DFT results

Compound & Symmetry & System & Functional & Remark & Result & experimental value \\
\hline
Sr2PdO3 & Immm & (010) surface, 8.0 Å film & revTPSS & - & computed band gap 0.2 eV & - \\
tetragonal CoNi2Zn(110) & P4/mmm, #123 & 3.6 Å thick & optPBE-vdW & - & work function 4.8 eV & - \\
trigonal Ta5Mo & P-3m1, #164 & W substitutional on Mo, 1/6 substitution & PBEsol & - & density of states within about 0.4 eV of the Fermi level 1.108 states/eV per atom & - \\
monoclinic Pt5Cu(110) & C2/m, #12 & 5.3 Å thick & HSEsol & - & computed band gap 0.0 eV & - \\
cubic CaLaCo4 & F-43m, #216 & neutral Ca antisite on the Co site, 24-atom supercell, elemental reference states & MACE-MPA-0 (machine-learned potential) & - & formation energy 2.0 eV & - \\
TaW3S7Te & P1 & neutral S vacancy (site 4 of 7), 24-atom cell, from the pure elements & r2SCAN & doubtful: it includes the strain energy of another functional's geometry & formation energy 3.2 eV & - \\
tetragonal Hf8Si & I4/mmm, #139 & - & PET-OMat-S (machine-learned potential) & without LO-TO splitting & highest zone-center phonon frequency 220 cm⁻¹ & - \\
full-Heusler FeCo2Ga(110) & - & 4.0 Å thick & r2SCAN & - & computed band gap 0.0 eV & bulk FeCo2Ga (Fm-3m): band gap = 0 eV (metallic, no gap) \\
tetragonal Mg6LaCu2 & P4/mmm, #123 & neutral Mg antisite on the La site, simulation box of 72 atoms & r2SCAN & - & density of states within about 0.4 eV of the Fermi level 0.490 states/eV per atom & - \\
NaIrS2 & P-3m1 & (11-20) surface, 5.4 Å film & HSE06 & doubtful: it includes the strain energy of another functional's geometry & surface energy 1.3 J/m² & - \\
monoclinic MgCd2HgTe4 & Pm, #6 & Cl substitutional on Te (next to 1 Cd, 2 Hg and 1 Mg), 1/16 substitution & HSE06 & - & computed widest gap near the Fermi level 1.280 eV; computed gap between filled and empty levels 0.000 eV & - \\
KSbO3-type potassium bismuthate & - & - & r²SCAN+D4 & - & computed widest gap near the Fermi level 1.210 eV; computed gap between filled and empty levels 1.210 eV & KBiO3 (phase not stated): band gap = 2.04 eV \\
Sc4Ag2ZnGa & R-3m & Hf substituting for Sc (next to 4 Ag, 3 Ga and 1 Zn), 1 in 16 & r2SCAN & - & density of states within about 0.4 eV of the Fermi level 0.789 states/eV per atom & - \\
tetragonal CaLaSe2 & P4/mmm, #123 & - & LDA & - & density of states within about 0.4 eV of the Fermi level 0.284 states/eV per atom & - \\
tetragonal SrPtAs & I4_1md, #109 & Ca substitutional on Sr, 1/10 substitution & PBEsol & - & density of states within about 0.4 eV of the Fermi level 0.405 states/eV per atom & - \\
monoclinic CaTlBr3 & P2_1/m, #11 & sheet, 2-layer slab & r²SCAN+rVV10 & - & electron affinity 2.4 eV & - \\